Compound  Space group  Case  Theory  Result  observed
Ge2NiPt  Pmc2_1  -  DFT-PBEsol  lattice constant a 3.561 angstrom; lattice parameter b 5.972 angstrom; unit-cell parameter c 5.508 angstrom; volumetric mass density 11.31 g cm⁻³; mean distance to the closest neighbouring atom 2.395 angstrom; minimum first-shell coordination distance d_min of Ge 2.377 angstrom  -
GeS2  I-42d  +1% uniaxial strain along [110]  DFT-PBE  lattice constant a 5.819 angstrom; unit-cell parameter c 9.044 angstrom; volumetric mass density 2.966 g cm⁻³; mean distance to the closest neighbouring atom 2.250 angstrom; minimum first-shell coordination distance d_min of Ge 2.250 angstrom; longest Ge bond length in the first coordination shell 2.251 angstrom  unstrained GeS2 (I-42d): a = 5.48, c = 9.143 Å (diffraction); unstrained GeS2 (phase not stated): density = 3.01 g/cm³
CdZn2Se3  P3m1  +0.5% uniaxial strain along [11-20]  DFT (r2SCAN)  lattice constant a 4.095 angstrom; unit-cell parameter c 20.36 angstrom; volumetric mass density 5.371 g cm⁻³; mean distance to the closest neighbouring atom 2.484 angstrom; minimum first-shell coordination distance d_min of Cd 2.603 angstrom; longest Cd bond length in the first coordination shell 2.643 angstrom  -
ordered Hf0.8Zr0.2Se2  P-3m1  (0001) in-plane biaxial strain of +2.4%  PBE+D3(BJ)  lattice constant a 3.812 angstrom; unit-cell parameter c 30.04 angstrom; volumetric mass density 7.008 g cm⁻³; mean distance to the closest neighbouring atom 2.689 angstrom; minimum first-shell coordination distance d_min of Hf 2.686 angstrom; longest Hf bond length in the first coordination shell 2.687 angstrom  -
defect chalcopyrite CdGa2Se4  -  -  DFT (r2SCAN)  lattice constant a 5.814 angstrom; unit-cell parameter c 10.81 angstrom; volumetric mass density 5.158 g cm⁻³; mean distance to the closest neighbouring atom 2.455 angstrom; minimum first-shell coordination distance d_min of Ga 2.421 angstrom; longest Ga bond length in the first coordination shell 2.423 angstrom  a = 5.743, c = 10.756 Å (structure refinement), density = 5.32 g/cm³ (defect chalcopyrite)
otavite (CCdO3)  -  (0001) in-plane biaxial strain of +1.5%  DFT-PBEsol  lattice constant a 5.035 angstrom; unit-cell parameter c 15.81 angstrom; volumetric mass density 4.950 g cm⁻³; mean distance to the closest neighbouring atom 1.499 angstrom; minimum first-shell coordination distance d_min of C 1.296 angstrom; longest C bond length in the first coordination shell 1.296 angstrom  unstrained CCdO3 (calcite type, R-3c): a = 4.923, c = 16.287 Å; unstrained CCdO3 (otavite, R-3c): density = 5.0265 g/cm³ (X-ray)
ordered Hf0.5Zr0.25Ti0.25O2  C222  (001) in-plane biaxial strain of +4.5%  DFT-PBEsol  lattice constant a 5.802 angstrom; lattice parameter b 10.78 angstrom; unit-cell parameter c 5.254 angstrom; volumetric mass density 6.306 g cm⁻³; mean distance to the closest neighbouring atom 2.011 angstrom; minimum first-shell coordination distance d_min of Ti 1.961 angstrom  -
Hf2N3Ti  C2/m  -  DFT-PBE  lattice constant a 13.75 angstrom; lattice parameter b 3.163 angstrom; unit-cell parameter c 6.292 angstrom; volumetric mass density 11.13 g cm⁻³; mean distance to the closest neighbouring atom 2.195 angstrom; conventional-cell β 103.0 deg  -